[hybrid DFT (HSE06)] CaIrO3-type MgGeO3, +1% biaxial strain in the (100) plane: calculated band gap = 4.6 eV [lab value: unstrained MgGeO3 (Pbca): optical gap = 5.68 eV (polycrystal, 295 K, diffuse reflectance)]
[DFT (r2SCAN)] Re3Pt12Cu [P4/mmm, no. 123], +1.5% shear strain between [001] and [100]: calculated band gap = 0.0 eV
[DFT (LDA)] Fe8Au [Immm], no spin: calculated band gap = 0.0 eV
[BEEF-vdW] CaLa3Pt2Si2 [P1, no. 1]: calculated band gap = 0.0 eV
[mBJ] KTaO3 [Pm-3m, no. 221], +0.75% shear strain between [110] and [001]: calculated band gap = 3.5 eV [lab value: KTaO3 (Pm-3m): band gap = 3.6 eV (n-type)]
[hybrid DFT (HSE06)] InB3P3As [Cm, no. 8], +1% biaxial strain in the (001) plane, other dimensions held: calculated band gap = 0.6 eV
[DFT (LDA)] Ta9Ir [C2/m], +2% uniaxial strain along [010]: calculated band gap = 0.0 eV
[HISS] V4O9 [Pnma, no. 62], +1.5% uniaxial strain along [010], other dimensions held (remark: doubtful): calculated band gap = 1.9 eV